Task: estimate the HSE06 result for Ir$_2$CuTa (Fm$\bar{3}$m, #225).
Answer: atomic volume 14 Å³ per atom

Q: What does r²SCAN give for HfZrB$_4$ (P6/mmm, #191)?
A: The bulk resistivity at room temperature is 5 μΩ-cm.

Task: estimate the optPBE-vdW result for Ti$_3$Ni$_2$Zn$_3$ (P$\bar{6}$2m, #189) (fixed Ti$_3$Ni$_2$Au$_3$ cell).
Answer: calculated energy band gap 0.0 eV

Task: estimate the r²SCAN result for Ga$_3$AlP$_3$N (Pmm2, #25).
Answer: maximum phonon frequency at Γ (simulation cell) 533.9 cm-1

Task: estimate the HISS result for Ga3AlPN3 (Pm) (-1.6% uniaxial strain along [100]).
Answer: atomic volume 13 Å³ per atom

Task: estimate the DD-r2SCANH result for CaHgO$_2$ (R$\bar{3}$m, #166) (uniaxial strain ε = +3% along [11$\bar{2}$0]).
Answer: calculated energy band gap 4.8 eV

Q: What does GAM give for MgWO$_4$ (P2$_1$/c, #14)?
A: The atomic volume is 27 Å³ per atom.
Experimentally, MgWO4 (P2/c) has a volume of 11.00 Å³/atom (diffraction).

Task: estimate the r²SCAN result for LaNiBi (P6$_3$/mmc, #194).
Answer: DOS near E$_F$ (about ±0.2 eV) 0.407 states/eV per atom, VRH shear modulus G 22.94 GPa, isotropic Young's modulus in the Voigt–Reuss–Hill (VRH) scheme 62.68 GPa, elastic stiffness coefficient c$_{11}$ 118.5 GPa, elastic stiffness coefficient c$_{12}$ 95.35 GPa and elastic stiffness coefficient c$_{13}$ 51.66 GPa

Task: estimate the MS-B86bl result for Cr$_2$Mn$_3$Al (P4/mmm, #123) (under biaxial strain of +3% in the (001) plane, other dimensions fixed).
Answer: calculated energy band gap 0.0 eV

Task: estimate the rev-vdW-DF2 result for LaAt3 (Cmcm) (remark: without LO-TO splitting).
Answer: highest Γ-point phonon frequency 133 cm-1

Task: estimate the r²SCAN result for MnPt$_2$ (Immm, #71) (remark: not the ground state).
Answer: net magnetic moment μ 1.4 Bohr magnetons per atom

Task: estimate the r²SCAN result for SrYAgSe$_3$ (C2/m, #12).
Answer: lattice parameter a 18.12 angstrom, b lattice parameter 4.129 angstrom, lattice constant c 8.644 angstrom, crystal density 5.499 g/cm3, ⟨d$_{NN}$⟩ 2.822 angstrom and conventional-cell β 103.2 degrees

Q: What does optB88-vdW give for AgO$_2$ (Immm, #71)?
A: The atomic volume is 13 Å³ per atom.

Task: estimate the B3LYP result for Mg$_3$BeSTe$_3$ (R3m, #160).
Answer: calculated energy band gap 3.1 eV

Q: What does HSE06 give for NaCdAsO$_4$ (I$\bar{4}$, #82) (fixed NaZnAsO$_4$ cell)?
A: The calculated smallest direct gap is 4.560 eV.

Task: estimate the rVV10 result for Ge$_2$LaNbO$_6$ (R3, #146).
Answer: hole effective mass m$_h$* harmonically averaged over directions 1.599 mₑ

Task: estimate the PET-OMat-S (machine-learned potential) result for CaMgZn (I4mm, #107).
Answer: formation enthalpy -0.1 eV per atom

Task: estimate the rSCAN result for MnRhPtSn (F$\bar{4}$3m, #216) (remark: doubtful: it includes the strain energy of another functional's geometry).
Answer: formation enthalpy -0.5 eV per atom

Q: What does HSE06 give for NiPt (P4/mmm, #123) (fixed RuPt cell)?
A: The calculated energy band gap is 0.0 eV.
Measurements on unstrained Pt0.5Ni0.5 (alloy, disordered fcc, Fm-3m) find a band gap of 0 eV (a metal, no gap).

Task: estimate the PBEsol result for Hf$_6$NiAl$_2$ (P$\bar{6}$2m, #189).
Answer: DOS near E$_F$ (about ±0.2 eV) 0.989 states/eV per atom

Task: estimate the r2SCAN+SOC result for TaNb4N5 (Amm2).
Answer: formation enthalpy -1.3 eV per atom

Q: What does r²SCAN give for Na3TeO3F3 (R3) (at 6 GPa)?
A: The lowest optical phonon frequency at Γ (imaginary shown as negative) is 145.6 cm-1.

Task: estimate the GW (G0W0@HSE06) result for GaAlBP3 (P3m1).
Answer: calculated smallest direct gap 2.245 eV

Task: estimate the rev-vdW-DF2 result for IrPdCuGa (F$\bar{4}$3m, #216) ((001) in-plane biaxial strain of -2%) (remark: without LO-TO splitting).
Answer: highest Γ-point phonon frequency 217 cm-1

Q: What does SevenNet-l3i5 (machine-learned potential) give for MoPt (Pmma, #51) (remark: without LO-TO splitting)?
A: The highest Γ-point phonon frequency is 192 cm-1.

Task: estimate the HSE06 result for SnGe$_3$Si$_6$ (I$\bar{4}$m2, #119) (uniaxial strain ε = -3% along [110]).
Answer: calculated energy band gap 0.5 eV

Q: What does SevenNet-l3i5 (machine-learned potential) give for Sr$_2$Zn$_3$CdO$_6$ (C2, #5)?
A: The incompressibility is 107 GPa.

Task: estimate the PET-OMat-S (machine-learned potential) result for Ca$_3$AuAl$_3$Ge$_2$ (P$\bar{6}$2m, #189).
Answer: formation enthalpy -0.6 eV per atom

Task: estimate the HSE06 result for RuCuZn (P4/nmm, #129) (fixed RuCuAl cell).
Answer: DOS near E$_F$ (about ±0.2 eV) 0.207 states/eV per atom

Q: What does r²SCAN give for KAsF$_6$ (R$\bar{3}$, #148)?
A: The lowest optical phonon frequency at Γ (imaginary shown as negative) is 56.99 cm-1.

Q: What does rVV10 give for solid hydrogen peroxide (HO) (under 8 GPa)?
A: The lowest optical phonon frequency at Γ (imaginary shown as negative) is 133.2 cm-1.

Q: What does r2SCAN+D3(BJ) give for BaO$_3$ (Aea2, #41) (under 7.5 GPa) (remark: without LO-TO splitting)?
A: The highest Γ-point phonon frequency is 952 cm-1.